DFT results

With HSE03, we obtain for rutile SnO2 (-1% (001) biaxial strain) a calculated bandgap of 2.60 eV. Experimentally, unstrained SnO2 (rutile, P42/mnm) has a band gap of 3.7 eV.

Calculations on Ni3RhAl4 in Im-3m with DFT (PBE) yield a calculated bandgap of 0.00 eV.

With hybrid DFT (HSE06), we obtain for rutile ZnF2 in P4_2/mnm (at 4 gigapascals) a calculated bandgap of 6.10 eV. Measurements on ZnF2 (P42/mnm) at ambient pressure find a band gap of 7.0 eV.

With DFT (PBE), we obtain for W7Ta in Pm-3 a calculated bandgap of 0.00 eV.

With DFT-LDA, we obtain for alpha-Sn (at 4 gigapascals) a calculated bandgap of 0.00 eV. In experiments on Sn (α, Fd-3m) at ambient pressure, the band gap is 0.0 eV (300 K).

Calculations on KLiTe in P4/nmm with GW (G₀W₀@PBE) yield a calculated bandgap of 3.93 eV.

Calculations on TaCu2Ga in Fm-3m with WC yield a calculated bandgap of 0.00 eV.

With DFT (PBE), we obtain for InGaAlP3 in P3m1 (ε_[0001] = +0.8%, uniaxial) a calculated bandgap of 1.11 eV.

With DFT (r2SCAN), we obtain for wurtzite SiC a calculated bandgap of 2.68 eV. Experimentally, SiC (P63mc) has a band gap of 3.2 eV (2H).

Calculations on 2H-SnS2 (-1.5% biaxial strain in (0001), no Poisson relaxation) with B3LYP yield a calculated bandgap of 2.51 eV. Experimentally, unstrained SnS2 (2H polytype, hexagonal layered, P-3m1) has a band gap of 2.25 eV (single crystal, 300 K, FTIR optical absorption).

With PBE0, we obtain for Ga2AlAs3 in I-4m2 (ε_[100] = +2.25%, uniaxial) a calculated bandgap of 2.08 eV.

With rev-vdW-DF2, we obtain for Pd2In3 in P-3m1 a calculated bandgap of 0.00 eV.

Calculations on CoPtNiAl3 in P4mm with DFT (PBE) yield a calculated bandgap of 0.00 eV.

Calculations on Na2Se in Fm-3m (on the lattice of Na2S) with mBJ yield a calculated bandgap of 4.56 eV.

With DFT (r2SCAN), we obtain for RhAgCu2 in P4/mmm (constrained to the NiAgCu2 lattice) a calculated bandgap of 0.00 eV.

Calculations on B2AsSb in R3m (ε_[0001] = +1.5%, uniaxial) with PBE0@PBE yield a calculated bandgap of 1.83 eV.

Calculations on wurtzite BP in P63mc (at 16 GPa) with B3LYP yield a calculated bandgap of 2.17 eV. Experimentally, BP (F-43m) at ambient pressure has a band gap of 2.0 eV (300 K).

Calculations on rhombohedral KO3Nb in R3m with DFT (PBEsol) yield a calculated bandgap of 2.13 eV.

With DFT (PBE), we obtain for rhombohedral BaTiO3 in R3m (+0.5% biaxial strain in the (0001) plane) a calculated bandgap of 2.39 eV. In the lab, unstrained BaTiO3 (tetragonal, P4mm) shows a band gap of 3.2 eV (approximate).

Calculations on GaBP2 in R3m (+3% (0001) biaxial strain) with PBE0@PBE yield a calculated bandgap of 2.06 eV.

With DFT (PBEsol), we obtain for 4H-ZnS a calculated bandgap of 2.12 eV. In experiments on it, the band gap is 3.85 eV (4H).

Calculations on zinc-blende CdS in F-43m with DFT (PBE) yield a calculated bandgap of 1.04 eV. Experiment gives it a band gap of 2.4 eV (sphalerite).

Calculations on Ga2PSb in I-42d (constrained to the Ga2PAs lattice) with hybrid DFT (HSE06) yield a calculated bandgap of 1.58 eV.

Calculations on rocksalt RbF with PBE+D3 yield a calculated bandgap of 5.59 eV. As measured, RbF (Fm-3m) has a band gap of 10.35 eV (NaCl structure).